Calculated properties

B2CsIr2 in I4/mmm, No. 139, (001) surface plane by r2SCAN+rVV10 (remark: perhaps lowered by a distortion) -> surface energy 0.34 J/m2
AlSi4C4N in Cmc21 by HSE -> calculated band gap 3.40 eV
CoGe2Th in Cmcm, No. 63, (131) surface plane by r²SCAN (remark: on (131), next to Co and Th) -> energy of H2's fragments side by side in r2SCAN -0.55 eV
LiPtSb2 in P-3m1, No. 164, (10-12) surface plane by r²SCAN -> work function 4.37 eV
SnSeS in P3m1 by HSE -> calculated band gap 1.67 eV; vs experiment: SnSeS (alloy, P-3m1): band gap 1.59 eV (nanostructure, diffuse reflectance)
CN2Nd2O2 in P-3m1, No. 164 by HSE (remark: 4f levels left out) -> calculated band gap 4.98 eV
CsGdLuO4Rb in P2/m, No. 10 by r2SCAN+rVV10 -> shear modulus 51 GPa, Young's modulus 130 GPa
Li6MgHfO6 in R3 by r²SCAN -> net moment 0.00 μB/atom
Ti10O13 in C2/m by r²SCAN -> volume 10.1 Å³/atom
AlBLi2S4 in I-4, No. 82 by HSE -> volume 17.3 Å³/atom
AlBCdS4 in I-4, No. 82 by GW (G₀W₀@r2SCAN) -> calculated band gap 4.53 eV
Al2Te2S in C2221 by r2SCAN+rVV10 -> density 3.97 g/cm³, energy above competing phases 48 meV/atom, cohesive energy 3.83 eV/atom
UHf23CO23N16 in Pm, (010) surface by r²SCAN -> surface energy 1.32 J/m2
MgWN2 in P-6m2, elements: metals by r²SCAN -> energy of the cheapest swap of two unlike atoms 5.01 eV
Ta3Nb2S2 in I4/mmm by GGA-PBEsol -> bulk modulus 142 GPa
B7Ga2HfMgSc2 in R-3m, No. 166 by r²SCAN -> net moment 0.00 μB/atom